Task: estimate the DFT (PBEsol) result for L12 LaSn3 (space group Pm-3m, no. 221).
Answer: volume 26.5 Å^3/atom
In the lab, it shows a volume of 27.34 Å³/atom (diffraction).

Task: estimate the DFT (PBE) result for hcp Zn (at 12 GPa).
Answer: volume 13.4 Å^3/atom
In the lab, Zn (P63/mmc) at ambient pressure shows a volume of 15.21 Å³/atom (diffraction).

Q: What does DFT (PBEsol) give for antifluorite K2Te (at 3 GPa)?
A: The volume is 37.9 Å^3/atom.
As measured, K2Te (Fm-3m) at ambient pressure has a volume of 45.15 Å³/atom (diffraction).

Q: What does DFT (PBEsol) give for ordered Mg0.5Cd0.5S (space group P3m1, no. 156)?
A: The volume is 23.7 Å^3/atom.

Task: estimate the PET-OMat-S (machine-learned potential) result for zinc-blende ZnSe (space group F-43m) (at 1 GPa).
Answer: volume 23.2 Å^3/atom
Experimentally, ZnSe (F-43m) at ambient pressure has a volume of 22.55 Å³/atom (diffraction).

Task: estimate the PBEsol+D3(BJ) result for GaAl2P2As (space group P3m1, no. 156).
Answer: volume 20.8 Å^3/atom

Q: What does PET-OMat-S (machine-learned potential) give for wurtzite CdS (+1.5% biaxial strain in the (0001) plane)?
A: The volume is 26.6 Å^3/atom.
In experiments on unstrained CdS (P63mc), the volume is 25.12 Å³/atom (diffraction).

Task: estimate the PET-OMat-S (machine-learned potential) result for In2NP (space group R3m, no. 160).
Answer: volume 21.0 Å^3/atom

Q: What does AM05 give for Ba2MgWSe6 (space group Fm-3m)?
A: The volume is 26.0 Å^3/atom.

Q: What does DFT (PBEsol) give for TaWMoAl (space group F-43m)?
A: The volume is 15.8 Å^3/atom.

Q: What does DFT-LDA give for antifluorite Li2Se?
A: The volume is 16.9 Å^3/atom.
Experiment gives it a volume of 18.05 Å³/atom (diffraction).

Task: estimate the GFN1-xTB (tight binding) result for α-Sn (space group Fd-3m).
Answer: volume 34.4 Å^3/atom
Measurements on it find a volume of 34.19 Å³/atom (diffraction).

Q: What does DFT (PBE) give for SrGaSnH (space group P3m1, no. 156) (-0.8% biaxial strain in the (0001) plane)?
A: The volume is 22.4 Å^3/atom.
Experimentally, unstrained SrGaSnH (P3m1) has a volume of 22.59 Å³/atom (diffraction).

Task: estimate the DFT (PBE) result for Pt (at 5 GPa).
Answer: volume 15.4 Å^3/atom
Experimentally, Pt (Fm-3m) at ambient pressure has a volume of 15.08 Å³/atom (diffraction).

Q: What does r2SCAN meta-GGA give for CaIn2 (space group P63/mmc)?
A: The volume is 27.0 Å^3/atom.

Task: estimate the DFT-LDA result for Sc2InN3 (space group I4/mmm, no. 139).
Answer: volume 11.4 Å^3/atom

Task: estimate the DFT (PBEsol) result for rock-salt SrS (at 3 GPa).
Answer: volume 25.4 Å^3/atom
In the lab, SrS (Fm-3m) at ambient pressure shows a volume of 27.27 Å³/atom (diffraction).

Q: What does SCAN give for GaP (-1.2% biaxial strain in the (001) plane)?
A: The volume is 20.0 Å^3/atom.
Measurements on unstrained GaP (F-43m) find a volume of 20.24 Å³/atom (diffraction).

Task: estimate the PET-MAD-S 1.6 (machine-learned potential) result for KNa2Sb (space group Fm-3m).
Answer: volume 28.4 Å^3/atom

Task: estimate the DFT (PBEsol) result for TaVC (space group P3m1, no. 156).
Answer: volume 12.2 Å^3/atom

Q: What does r2SCAN meta-GGA give for hcp Lu?
A: The volume is 29.0 Å^3/atom.
Experiment gives Lu (P63/mmc) a volume of 29.50 Å³/atom (diffraction).

Task: estimate the DFT-LDA result for CsCl-type ScRu.
Answer: volume 15.4 Å^3/atom
In experiments on it, the volume is 16.43 Å³/atom (diffraction).

Task: estimate the DFT (PBEsol) result for AlN (-1.5% uniaxial strain along [11-20]).
Answer: volume 10.4 Å^3/atom
Experiment gives unstrained AlN (P63mc) a volume of 10.43 Å³/atom (diffraction).

Task: estimate the DFT (PBE) result for xenotime YPO4 (space group I41/amd).
Answer: volume 12.3 Å^3/atom
As measured, it has a volume of 11.90 Å³/atom (diffraction).

Task: estimate the DFT (PBEsol) result for CrB-type NbB (space group Cmcm).
Answer: volume 11.2 Å^3/atom
When it is measured, the volume is 11.39 Å³/atom (diffraction).

Task: estimate the PET-OMAD-S (machine-learned potential) result for half-Heusler LiZnP (-0.75% uniaxial strain along [111]).
Answer: volume 15.1 Å^3/atom
Experiment gives unstrained LiZnP (F-43m) a volume of 16.08 Å³/atom (diffraction).

Task: estimate the DFT (PBEsol) result for Li3As (space group Fm-3m).
Answer: volume 14.0 Å^3/atom
As measured, Li3As (P63/mmc) has a volume of 16.27 Å³/atom (diffraction).

Task: estimate the DFT-LDA result for GaAlBAs3 (space group P3m1, no. 156) (+3% biaxial strain in the (11-20) plane).
Answer: volume 20.4 Å^3/atom

Q: What does DFT-LDA give for B11 ZrAg (space group P4/nmm)?
A: The volume is 18.9 Å^3/atom.
Experiment gives it a volume of 19.85 Å³/atom (diffraction).

Q: What does PET-OMAD-S (machine-learned potential) give for SrZn2P2 (space group P-3m1, no. 164)?
A: The volume is 19.9 Å^3/atom.

Task: estimate the DFT (PBE) result for InN.
Answer: volume 16.1 Å^3/atom
Experiment gives it a volume of 15.39 Å³/atom (diffraction).

Q: What does optB88-vdW give for Ti2ZrC3 (space group I4/mmm, no. 139)?
A: The volume is 11.3 Å^3/atom.